sodium lithium beryllium sulfide (NaLi3Be2S4) (Cm, monoclinic), P = 8 GPa by r2SCAN → softest optical mode frequency at q = 0 (negative if unstable) 155.9 cm^-1
Mg2Sn2P3Sb (C2) by PBEsol (remark: doubtful) → static dielectric constant κ 13.8
sodium yttrium bismuth oxide (NaYBi2O6) (R3, rhombohedral), in the unit cell of NaScBi2O6 by PBEsol (remark: doubtful) → average ε_∞ 6.869, polarization-averaged long-wavelength refractive index 2.621
wurtzite boron monophosphide by LDA → calculated electronic band gap 1.01 eV [lab value: BP (F-43m): band gap = 2.02 eV]
potassium gallium hydride (KGaH2) (Cmcm, orthorhombic) by r2SCAN → formation energy from the elements -0.30 eV/atom
Ti6N (P-31m), +1.5% biaxial strain in the (0001) plane by PET-OMat-S (machine-learned potential) → energy difference ΔE with respect to the unstrained lattice 5.105 meV/atom, direction-averaged in-plane stress σ_ip (positive for tension) 3.447 GPa
Sn5Si2C (P3m1), at 2 GPa by r2SCAN → DOS within ~0.2 eV of E_F 0.181 states/eV per atom
Ru2SrGeAs (I4mm, tetragonal), +3% biaxial strain in (001), no Poisson relaxation by PBEsol → softest optical mode frequency at q = 0 (negative if unstable) 103.9 cm^-1
Ga2AlP3 (Cmc21) by PET-OMat-S (machine-learned potential) → κ_l,avg (300 K) 44.11 W/m-K, isotopically pure lattice thermal conductivity κ_pure at 300 K, averaged over x, y and z 44.88 W/m-K
BaNbNO2 (P4mm) by HSE06 → maximum phonon frequency at Γ (simulation cell) 958.0 cm^-1
Ca2K2I5Br (P1, triclinic) by HSE06 → cell volume per atom 44.5 A^3/atom
SnCl3Br (Pmn21, orthorhombic), P = 3 GPa by HSE06+D3 → distance from chlorine to the furthest atom in its first coordination sphere 2.285 Å, relative volume variation -24.92 %
Li2SrGeS2Se2 (C2, monoclinic) by HSE06 → calculated electronic band gap 2.66 eV
monoclinic hafnium dioxide, under biaxial strain of +2% in the (010) plane by r2SCAN → a 5.195 Å, lattice parameter b 5.070 Å, c 5.375 Å, crystallographic density D_x 10.01 g/cm³, ⟨d_NN⟩ 2.064 Å, shortest Hf–X distance (X in the first shell) 2.029 Å [lab value: HfO2 (P21/c): a = 5.116, b = 5.172, c = 5.295 Å (on the paper's own axes); unstrained HfO2 (monoclinic, baddeleyite type, P21/c): density = 10.108 g/cm³ (298 K, X-ray density)]
NaAg2InCl6 (R3), -3% biaxial strain in the (0001) plane by r2SCAN → strain along the (0001) plane normal 4.090 %
magnesium molybdenum selenide (MgMoSe4) (C2/c, monoclinic), +3% biaxial strain in (010), no Poisson relaxation by r2SCAN+rVV10 → energy difference ΔE with respect to the unstrained lattice 12.38 meV/atom, direction-averaged in-plane stress σ_ip (positive for tension) 2.597 GPa